First-principles data

At the SevenNet-0 (machine-learned potential) level, In₂Tl₂Al₃P₇ (R3m) shows a softest optical mode frequency at q = 0 (negative if unstable) of 28.45 cm^-1. According to DFT-PBEsol, PdNi2In (P4/mmm) (-1% biaxial strain in the (001) plane) has a net spin moment of 0.16 μ_B/atom. According to DFT-r2SCAN, m-Nb₁₂O₂₉ (-0.8% (100) biaxial strain) has a unit-cell edge length a of 20.88 angstrom, a b of 3.786 angstrom, a unit-cell edge length c of 15.63 angstrom, a calculated density of 4.591 g/cm^3, a mean nearest-neighbour (NN) spacing of 1.862 angstrom and a shortest bond length from O to its first coordination sphere of 1.751 angstrom. Measurements on Nb12O29 (C2/m) find a = 20.717 Å (diffraction, on the paper's own axes). According to DFT-PBEsol, Cs₂InH₄F (P4/mmm) has a volume per atom of 21.9 Å3/atom.